Simulation summary

Formula  Space group  Theory  Result  experimental value
Na2PdS2  #36  DFT-HSE06  calculated least direct gap 2.58 eV  -
CsKS4Tl2  #97  DFT-HSE06  calculated least direct gap 2.36 eV  -
KO3Os  #221  DFT-r2SCAN  calculated least direct gap 0.97 eV  -
Lu3N2O4Ta  #1  DFT-HSE06  calculated least direct gap 4.44 eV  -
I2PS2Sc3  #71  DFT-HSE06  calculated least direct gap 1.35 eV  -
CaLiP  #216  LAK  calculated least direct gap 2.34 eV  -
RbGaS2  C2/c  r²SCAN+rVV10  calculated least direct gap 3.62 eV  -
Li3NaS4Si  #9  r²SCANh  calculated least direct gap 4.85 eV; density 1.88 g/cm³; energy above competing phases 9 meV/atom  -
BeKSb  #194  DFT-HSE06  calculated least direct gap 1.84 eV  -
BiCsSn  #44  DFT-HSE06  calculated least direct gap 1.48 eV  -
NaSiH3  R3m  DFT-HSE06  calculated least direct gap 3.35 eV  -
HfO2  #215  DFT-HSE06  calculated least direct gap 6.11 eV; density 10.66 g/cm³; energy above competing phases 59 meV/atom  HfO2 (phase not stated): smallest direct gap 5.9 eV; HfO2 (tetragonal, P42/nmc): density 10.01 g/cm³ (theoretical density)
CsNiO2  #12  DFT-r2SCAN  calculated least direct gap 0.75 eV  -
WCl3  C2/m  r²SCAN+U+rVV10  calculated least direct gap 4.12 eV  -
beta-Cl3NY2  -  DFT-HSE06  calculated least direct gap 3.76 eV  -
KS3Ta  #36  DFT-HSE06  calculated least direct gap 1.79 eV; density 3.63 g/cm³  -
Fe2O3·5H2O  C2  r²SCAN+rVV10  calculated least direct gap 1.73 eV  -
AuCsSb  #63  HSEsol  calculated least direct gap 1.78 eV; density 6.18 g/cm³  -
MgPSe3  #148  DFT-HSE06  calculated least direct gap 3.01 eV  -
CsNaO6V2  #15  DFT-HSE06  calculated least direct gap 4.80 eV  -
CrLa2O6  #15  DFT-HSE06  calculated least direct gap 3.31 eV  band gap 2.39 eV (powder, diffuse reflectance absorption edge)
BClNa4O3  #187  DFT-PBE  calculated least direct gap 2.00 eV  -
FeOSeSr  #186  DFT-HSE06  calculated least direct gap 2.76 eV  -
B4C4MgZn  #10  DFT-HSE06  calculated least direct gap 2.03 eV; density 3.27 g/cm³; energy above competing phases 127 meV/atom  -